Relaxed structures from a DFT study of Gd on Mo's site in MoS2 (P63/mmc)

They can include metastable forms and reference structures, such as a clean host or a free molecule. Learned potentials proposed many of the starting structures, and made any amorphous part.

A periodic cell (GdMo17S36, charge -2, net moment 1 μB), relaxed in HSE06:
54
Lattice="9.5196 0 0 4.7598 8.2442 0 0 0 12.4361" pbc="T T T"
S 1.767 0.816 1.493
S 7.749 0.813 1.486
S 9.521 3.872 1.497
S 4.758 0.906 1.554
S 3.173 3.666 1.589
S 6.36 3.663 1.59
S 4.763 6.43 1.591
S 7.951 6.424 1.558
S 11.092 6.419 1.554
Mo 3.227 1.806 3.105
Mo 6.278 1.804 3.105
Gd 9.506 1.818 3.104
Mo 4.764 4.584 3.105
Mo 11.107 4.641 3.105
Mo 7.932 4.651 3.105
Mo 6.407 7.29 3.105
Mo 9.518 7.327 3.105
Mo 12.632 7.284 3.105
S 3.173 3.666 4.621
S 6.36 3.662 4.619
S 4.763 6.429 4.619
S 1.767 0.815 4.715
S 7.75 0.812 4.723
S 4.758 0.905 4.656
S 9.521 3.87 4.713
S 7.951 6.424 4.652
S 11.093 6.418 4.656
S 3.175 1.834 7.789
S 6.347 1.834 7.789
S 9.521 1.833 7.787
S 4.761 4.582 7.786
S 7.933 4.581 7.789
S 11.108 4.581 7.788
S 6.347 7.329 7.789
S 9.521 7.33 7.788
S 12.694 7.33 7.788
Mo 1.591 0.92 9.325
Mo 4.764 0.921 9.325
Mo 7.937 0.92 9.324
Mo 3.178 3.669 9.324
Mo 6.349 3.668 9.324
Mo 9.524 3.669 9.324
Mo 4.764 6.415 9.324
Mo 7.937 6.416 9.324
Mo 11.111 6.416 9.324
S 3.175 1.833 10.861
S 6.348 1.833 10.861
S 9.521 1.833 10.861
S 4.761 4.581 10.862
S 7.933 4.581 10.859
S 11.109 4.582 10.86
S 6.347 7.328 10.86
S 9.521 7.329 10.86
S 12.694 7.329 10.86

A periodic cell (GdMo17S36, charge -3), relaxed in HSE06:
54
Lattice="9.5196 0 0 4.7598 8.2442 0 0 0 12.4361" pbc="T T T"
S 1.758 0.826 1.474
S 7.762 0.821 1.471
S 4.762 0.905 1.546
S 9.524 3.859 1.474
S 3.169 3.664 1.591
S 6.356 3.664 1.589
S 4.763 6.426 1.592
S 7.945 6.421 1.567
S 11.096 6.423 1.551
Mo 3.231 1.802 3.106
Mo 6.281 1.808 3.104
Gd 9.51 1.824 3.104
Mo 4.761 4.582 3.105
Mo 7.931 4.633 3.104
Mo 11.106 4.642 3.104
Mo 6.391 7.299 3.106
Mo 9.52 7.33 3.105
Mo 12.639 7.286 3.106
S 3.169 3.664 4.618
S 6.357 3.664 4.618
S 4.763 6.424 4.62
S 7.945 6.42 4.642
S 1.758 0.826 4.736
S 7.763 0.82 4.738
S 4.763 0.904 4.664
S 9.525 3.858 4.734
S 11.096 6.422 4.659
S 3.176 1.833 7.787
S 6.347 1.834 7.787
S 9.521 1.834 7.785
S 4.761 4.582 7.783
S 7.932 4.581 7.788
S 11.108 4.582 7.787
S 6.346 7.329 7.788
S 9.52 7.33 7.787
S 12.695 7.331 7.786
Mo 1.591 0.92 9.324
Mo 4.764 0.92 9.326
Mo 7.938 0.92 9.324
Mo 3.179 3.669 9.324
Mo 6.348 3.668 9.324
Mo 9.524 3.669 9.325
Mo 4.763 6.414 9.325
Mo 7.936 6.415 9.324
Mo 11.111 6.416 9.323
S 3.175 1.833 10.863
S 6.349 1.833 10.863
S 9.522 1.833 10.864
S 4.762 4.581 10.866
S 7.932 4.58 10.861
S 11.109 4.582 10.861
S 6.346 7.328 10.861
S 9.521 7.328 10.862
S 12.695 7.329 10.861

A periodic cell (GdMo17S36, charge +1), relaxed in HSE06 with forces of up to 0.10 eV/Å left:
54
Lattice="9.5196 0 0 4.7598 8.2442 0 0 0 12.4361" pbc="T T T"
S 1.77 0.791 1.503
S 7.732 0.796 1.502
S 9.508 3.874 1.513
S 7.976 6.417 1.535
S 4.748 0.913 1.569
S 3.199 3.674 1.593
S 6.361 3.657 1.588
S 11.08 6.398 1.56
S 4.765 6.458 1.586
Mo 3.209 1.821 3.108
Mo 6.266 1.81 3.113
Gd 9.508 1.805 3.107
Mo 4.779 4.614 3.104
Mo 11.098 4.621 3.109
Mo 7.938 4.668 3.111
Mo 6.461 7.274 3.096
Mo 9.512 7.322 3.106
Mo 12.607 7.272 3.094
S 4.742 0.912 4.645
S 3.196 3.683 4.62
S 6.359 3.662 4.628
S 11.088 6.41 4.649
S 4.762 6.463 4.615
S 1.773 0.792 4.705
S 7.729 0.803 4.707
S 9.508 3.871 4.702
S 7.967 6.427 4.676
S 3.178 1.831 7.794
S 6.345 1.83 7.795
S 9.52 1.831 7.792
S 4.761 4.578 7.793
S 7.936 4.58 7.793
S 11.106 4.578 7.791
S 6.349 7.327 7.794
S 9.52 7.33 7.794
S 12.695 7.329 7.792
Mo 1.592 0.921 9.324
Mo 4.765 0.921 9.328
Mo 7.938 0.921 9.324
Mo 3.178 3.669 9.323
Mo 6.352 3.669 9.323
Mo 9.525 3.67 9.323
Mo 4.765 6.419 9.323
Mo 7.938 6.418 9.324
Mo 11.112 6.417 9.321
S 3.17 1.834 10.857
S 6.349 1.836 10.856
S 9.519 1.835 10.856
S 4.759 4.584 10.854
S 7.932 4.583 10.853
S 11.108 4.585 10.853
S 6.347 7.331 10.854
S 9.521 7.328 10.855
S 12.69 7.329 10.854

A periodic cell (GdMo17S36, charge -1, net moment 2 μB), relaxed in HSE06 with forces of up to 0.12 eV/Å left:
54
Lattice="9.5196 0 0 4.7598 8.2442 0 0 0 12.4361" pbc="T T T"
S 1.782 0.806 1.488
S 7.758 0.818 1.496
S 4.771 0.894 1.539
S 9.521 3.894 1.491
S 7.951 6.428 1.539
S 11.092 6.439 1.541
S 3.144 3.65 1.6
S 6.357 3.661 1.593
S 4.76 6.419 1.59
Mo 3.255 1.764 3.105
Mo 6.278 1.793 3.105
Gd 9.527 1.833 3.104
Mo 4.752 4.573 3.105
Mo 7.916 4.676 3.105
Mo 11.089 4.688 3.105
Mo 6.408 7.266 3.105
Mo 9.518 7.329 3.105
Mo 12.635 7.288 3.105
S 3.144 3.649 4.61
S 6.357 3.661 4.617
S 4.76 6.419 4.62
S 1.782 0.806 4.721
S 7.759 0.817 4.714
S 4.771 0.893 4.672
S 9.521 3.893 4.72
S 7.951 6.428 4.671
S 11.093 6.438 4.669
S 3.175 1.833 7.79
S 6.347 1.833 7.79
S 9.521 1.833 7.788
S 4.76 4.581 7.787
S 7.932 4.581 7.79
S 11.108 4.581 7.79
S 6.346 7.328 7.791
S 9.52 7.33 7.79
S 12.694 7.329 7.789
Mo 1.591 0.92 9.324
Mo 4.764 0.921 9.325
Mo 7.938 0.92 9.324
Mo 3.178 3.668 9.324
Mo 6.349 3.668 9.324
Mo 9.524 3.669 9.324
Mo 4.763 6.415 9.324
Mo 7.936 6.416 9.324
Mo 11.111 6.416 9.324
S 3.175 1.833 10.859
S 6.348 1.833 10.859
S 9.521 1.833 10.86
S 4.76 4.58 10.861
S 7.932 4.581 10.857
S 11.108 4.582 10.858
S 6.346 7.327 10.858
S 9.521 7.329 10.858
S 12.694 7.329 10.858

A periodic cell (GdMo17S36, net moment 1 μB), relaxed in DD-RSH-CAM:
54
Lattice="9.5196 0 0 4.7598 8.2442 0 0 0 12.4361" pbc="T T T"
S 1.805 0.792 1.497
S 7.76 0.81 1.497
S 4.78 0.902 1.548
S 9.527 3.885 1.505
S 7.974 6.418 1.537
S 11.095 6.427 1.545
S 3.168 3.653 1.593
S 6.362 3.666 1.59
S 4.774 6.44 1.595
Mo 3.26 1.783 3.106
Mo 6.288 1.801 3.105
Gd 9.537 1.811 3.119
Mo 4.761 4.585 3.105
Mo 7.934 4.66 3.106
Mo 11.097 4.667 3.106
Mo 6.453 7.263 3.104
Mo 9.527 7.326 3.104
Mo 12.62 7.287 3.105
S 3.169 3.654 4.617
S 6.361 3.666 4.62
S 4.774 6.44 4.615
S 1.815 0.786 4.721
S 7.75 0.803 4.722
S 4.781 0.9 4.662
S 9.527 3.895 4.714
S 7.975 6.418 4.673
S 11.095 6.427 4.664
S 3.175 1.833 7.792
S 6.346 1.833 7.791
S 9.521 1.832 7.79
S 4.759 4.581 7.79
S 7.932 4.581 7.791
S 11.108 4.581 7.79
S 6.347 7.328 7.793
S 9.521 7.33 7.791
S 12.693 7.329 7.791
Mo 1.592 0.921 9.325
Mo 4.765 0.922 9.324
Mo 7.938 0.922 9.324
Mo 3.178 3.67 9.324
Mo 6.35 3.669 9.324
Mo 9.524 3.67 9.322
Mo 4.764 6.417 9.323
Mo 7.937 6.417 9.324
Mo 11.111 6.418 9.323
S 3.174 1.834 10.857
S 6.347 1.834 10.857
S 9.52 1.834 10.857
S 4.76 4.582 10.858
S 7.933 4.582 10.855
S 11.106 4.583 10.856
S 6.346 7.329 10.856
S 9.521 7.33 10.857
S 12.692 7.33 10.856

A periodic cell (GdMo17S36, charge -1), relaxed in DD-RSH-CAM:
54
Lattice="9.5196 0 0 4.7598 8.2442 0 0 0 12.4361" pbc="T T T"
S 1.78 0.805 1.505
S 7.733 0.803 1.493
S 9.518 3.889 1.512
S 4.755 0.907 1.563
S 3.175 3.668 1.588
S 6.363 3.661 1.591
S 4.762 6.434 1.592
S 7.956 6.426 1.552
S 11.09 6.418 1.559
Mo 3.223 1.805 3.104
Mo 6.278 1.8 3.105
Gd 9.502 1.813 3.102
Mo 4.766 4.586 3.105
Mo 11.104 4.641 3.105
Mo 7.935 4.663 3.106
Mo 6.419 7.285 3.104
Mo 9.516 7.326 3.105
Mo 12.626 7.283 3.104
S 4.756 0.906 4.648
S 3.176 3.667 4.622
S 6.363 3.66 4.619
S 4.764 6.434 4.618
S 1.779 0.804 4.701
S 7.736 0.803 4.715
S 9.519 3.885 4.698
S 7.955 6.426 4.658
S 11.092 6.416 4.651
S 3.175 1.833 7.79
S 6.347 1.833 7.79
S 9.521 1.833 7.789
S 4.761 4.581 7.789
S 7.933 4.581 7.79
S 11.108 4.581 7.789
S 6.348 7.329 7.791
S 9.522 7.33 7.79
S 12.694 7.329 7.79
Mo 1.592 0.92 9.325
Mo 4.764 0.921 9.324
Mo 7.937 0.92 9.325
Mo 3.178 3.669 9.324
Mo 6.35 3.669 9.325
Mo 9.524 3.669 9.324
Mo 4.764 6.416 9.324
Mo 7.938 6.417 9.324
Mo 11.111 6.417 9.324
S 3.175 1.834 10.86
S 6.346 1.833 10.859
S 9.52 1.833 10.86
S 4.761 4.581 10.86
S 7.934 4.582 10.857
S 11.108 4.582 10.858
S 6.347 7.329 10.859
S 9.522 7.33 10.859
S 12.694 7.329 10.859

A periodic cell (GdMo17S36, charge -2, net moment 1 μB), relaxed in DD-RSH-CAM:
54
Lattice="9.5196 0 0 4.7598 8.2442 0 0 0 12.4361" pbc="T T T"
S 1.772 0.813 1.488
S 7.744 0.81 1.48
S 9.521 3.878 1.492
S 4.758 0.906 1.554
S 3.172 3.666 1.59
S 6.361 3.663 1.591
S 4.763 6.431 1.592
S 7.951 6.424 1.558
S 11.092 6.42 1.554
Mo 3.227 1.804 3.105
Mo 6.278 1.802 3.105
Gd 9.505 1.817 3.104
Mo 4.764 4.584 3.105
Mo 11.106 4.642 3.105
Mo 7.934 4.651 3.105
Mo 6.408 7.291 3.104
Mo 9.518 7.327 3.105
Mo 12.631 7.285 3.105
S 3.173 3.666 4.62
S 6.361 3.662 4.618
S 4.764 6.43 4.618
S 1.772 0.813 4.72
S 7.745 0.809 4.729
S 4.758 0.905 4.656
S 9.521 3.876 4.718
S 7.951 6.424 4.652
S 11.093 6.419 4.655
S 3.175 1.834 7.789
S 6.347 1.833 7.789
S 9.521 1.833 7.787
S 4.761 4.582 7.786
S 7.933 4.581 7.789
S 11.108 4.581 7.788
S 6.347 7.329 7.79
S 9.521 7.33 7.789
S 12.694 7.329 7.788
Mo 1.591 0.92 9.324
Mo 4.764 0.921 9.325
Mo 7.937 0.92 9.324
Mo 3.179 3.669 9.324
Mo 6.349 3.669 9.324
Mo 9.524 3.669 9.324
Mo 4.764 6.415 9.324
Mo 7.937 6.416 9.324
Mo 11.111 6.416 9.324
S 3.175 1.833 10.861
S 6.348 1.833 10.861
S 9.521 1.833 10.861
S 4.761 4.581 10.862
S 7.933 4.581 10.859
S 11.109 4.582 10.86
S 6.347 7.328 10.86
S 9.521 7.329 10.86
S 12.694 7.329 10.86

A periodic cell (GdMo17S36, charge -3), relaxed in DD-RSH-CAM:
54
Lattice="9.5196 0 0 4.7598 8.2442 0 0 0 12.4361" pbc="T T T"
S 1.764 0.823 1.471
S 7.757 0.819 1.467
S 4.763 0.905 1.546
S 9.525 3.866 1.47
S 3.168 3.663 1.593
S 6.357 3.663 1.591
S 4.763 6.427 1.594
S 7.945 6.422 1.568
S 11.096 6.424 1.55
Mo 3.231 1.799 3.106
Mo 6.28 1.804 3.104
Gd 9.51 1.823 3.104
Mo 4.761 4.582 3.105
Mo 7.933 4.634 3.103
Mo 11.103 4.644 3.104
Mo 6.394 7.3 3.106
Mo 9.52 7.33 3.105
Mo 12.636 7.287 3.106
S 3.168 3.664 4.616
S 6.358 3.663 4.616
S 4.763 6.426 4.618
S 7.946 6.42 4.642
S 1.764 0.823 4.74
S 7.758 0.817 4.742
S 4.764 0.904 4.664
S 9.525 3.864 4.737
S 11.096 6.423 4.66
S 3.176 1.833 7.788
S 6.347 1.833 7.788
S 9.521 1.834 7.785
S 4.761 4.583 7.782
S 7.932 4.581 7.788
S 11.108 4.582 7.787
S 6.345 7.328 7.788
S 9.52 7.33 7.787
S 12.695 7.331 7.786
Mo 1.591 0.92 9.324
Mo 4.764 0.92 9.326
Mo 7.938 0.921 9.324
Mo 3.18 3.669 9.324
Mo 6.348 3.668 9.324
Mo 9.524 3.669 9.325
Mo 4.763 6.414 9.325
Mo 7.936 6.415 9.324
Mo 11.111 6.416 9.323
S 3.175 1.833 10.862
S 6.349 1.833 10.863
S 9.522 1.833 10.864
S 4.762 4.58 10.866
S 7.932 4.58 10.861
S 11.109 4.582 10.861
S 6.346 7.328 10.861
S 9.521 7.327 10.862
S 12.695 7.329 10.861

A periodic cell (GdMo17S36, charge +1), relaxed in DD-RSH-CAM with forces of up to 0.10 eV/Å left:
54
Lattice="9.5196 0 0 4.7598 8.2442 0 0 0 12.4361" pbc="T T T"
S 1.775 0.788 1.498
S 7.728 0.793 1.496
S 9.508 3.88 1.509
S 7.976 6.418 1.535
S 4.749 0.913 1.57
S 3.199 3.674 1.594
S 6.361 3.657 1.588
S 11.081 6.399 1.561
S 4.765 6.457 1.584
Mo 3.208 1.819 3.108
Mo 6.269 1.81 3.113
Gd 9.507 1.804 3.106
Mo 4.778 4.613 3.104
Mo 11.098 4.622 3.109
Mo 7.936 4.668 3.111
Mo 6.459 7.273 3.095
Mo 9.512 7.323 3.106
Mo 12.611 7.273 3.094
S 4.743 0.913 4.644
S 3.196 3.683 4.619
S 6.359 3.663 4.628
S 11.089 6.411 4.648
S 4.762 6.462 4.617
S 1.778 0.789 4.71
S 7.724 0.8 4.713
S 9.508 3.877 4.706
S 7.967 6.428 4.676
S 3.178 1.831 7.795
S 6.345 1.83 7.795
S 9.52 1.831 7.793
S 4.761 4.578 7.793
S 7.936 4.58 7.794
S 11.106 4.578 7.791
S 6.349 7.327 7.795
S 9.52 7.33 7.795
S 12.695 7.329 7.793
Mo 1.593 0.921 9.324
Mo 4.765 0.922 9.328
Mo 7.938 0.921 9.324
Mo 3.178 3.67 9.323
Mo 6.352 3.669 9.323
Mo 9.525 3.67 9.323
Mo 4.765 6.419 9.323
Mo 7.938 6.418 9.324
Mo 11.112 6.417 9.321
S 3.17 1.834 10.856
S 6.349 1.835 10.855
S 9.519 1.834 10.855
S 4.758 4.584 10.853
S 7.932 4.583 10.852
S 11.108 4.585 10.853
S 6.347 7.331 10.854
S 9.521 7.328 10.854
S 12.69 7.329 10.852

A periodic cell (GdMo17S36, charge -1, net moment 2 μB), relaxed in DD-RSH-CAM:
54
Lattice="9.5196 0 0 4.7598 8.2442 0 0 0 12.4361" pbc="T T T"
S 1.788 0.803 1.484
S 7.753 0.816 1.491
S 4.771 0.894 1.539
S 9.521 3.9 1.486
S 7.951 6.428 1.539
S 11.092 6.44 1.541
S 3.144 3.65 1.601
S 6.357 3.662 1.594
S 4.76 6.42 1.591
Mo 3.255 1.762 3.105
Mo 6.279 1.793 3.105
Gd 9.528 1.834 3.104
Mo 4.751 4.572 3.105
Mo 7.917 4.675 3.105
Mo 11.087 4.688 3.105
Mo 6.41 7.267 3.105
Mo 9.518 7.329 3.105
Mo 12.634 7.289 3.105
S 3.144 3.649 4.61
S 6.357 3.661 4.617
S 4.761 6.42 4.619
S 1.788 0.803 4.725
S 7.754 0.814 4.719
S 4.772 0.893 4.672
S 9.521 3.899 4.724
S 7.951 6.427 4.671
S 11.093 6.438 4.669
S 3.175 1.833 7.79
S 6.347 1.833 7.79
S 9.521 1.833 7.788
S 4.76 4.58 7.787
S 7.931 4.581 7.791
S 11.108 4.581 7.79
S 6.346 7.328 7.791
S 9.52 7.33 7.79
S 12.694 7.329 7.79
Mo 1.591 0.92 9.324
Mo 4.764 0.921 9.325
Mo 7.938 0.921 9.324
Mo 3.178 3.669 9.324
Mo 6.349 3.668 9.324
Mo 9.524 3.669 9.324
Mo 4.763 6.415 9.324
Mo 7.936 6.416 9.324
Mo 11.111 6.416 9.323
S 3.175 1.833 10.858
S 6.347 1.833 10.859
S 9.521 1.833 10.86
S 4.76 4.58 10.861
S 7.932 4.58 10.856
S 11.108 4.582 10.857
S 6.346 7.327 10.857
S 9.521 7.328 10.858
S 12.694 7.328 10.858
